Simulation summary

SiO₂ (silica) (#72), uniaxially strained by -1.2% along [100] / r²SCAN+D4 / computed E_gap 6.5 eV [lab value: unstrained SiO2 (α-quartz, P3121): band gap = 8.9 eV]
reidite (zirconium silicate), +2.4% equibiaxial strain in (001) / DFT-PBEsol / mean atomic volume 10 Å³/atom [lab value: unstrained ZrSiO4 (I41/a): volume = 10.09 Å³/atom (diffraction)]
Sc9Hf2Zr (Immm) / HSEsol / computed E_gap 0.0 eV
CdGeP₂ (cadmium germanium phosphide) (#122), lattice parameters set to CdGeAs₂ values / DFT-PBEsol / lowest optical-branch frequency at the BZ center (negative for an imaginary mode) 65.57 1/cm
Mo4Cu (I4/m) / PET-OMat-S (machine-learned potential) / bulk modulus 212 GPa
Sr₂CuO₃ (distrontium cuprate) (#71), biaxially strained by +2% in the (010) plane, cell otherwise fixed / PET-OMAD-S (machine-learned potential) (remark: without LO-TO splitting) / highest-frequency Γ mode without LO–TO splitting 521 1/cm
ZnTa₃B₈ (#191), lattice parameters set to MgTa₃B₈ values / r²SCAN-L / electronic density of states near the Fermi level (within about 0.4 eV) 0.238 states/eV per atom
ordered Cs₀.₅Rb₀.₅AgTe (#164) / DFT-r2SCAN / mean atomic volume 36 Å³/atom
ZrMn2O6 (P-31m), at 7.5 GPa / DFT (LDA) (remark: not the ground state) / total magnetic moment per atom 0.7 μB per atom
CsHf₂N₃ (#164) / DFT-PBEsol / mean atomic volume 15 Å³/atom
AlB₃P₂Sb₂ (#35) / DFT (LDA) / polycrystalline shear wave velocity 4.072 km s⁻¹ / Debye temperature derived from elastic moduli 527.5 K
ZnCd3Te3Se (R3m) / DFT-r2SCAN (remark: doubtful: two programs disagree under PBEsol) / average high-frequency dielectric constant 7.449 / directionally averaged long-wavelength refractive index 2.729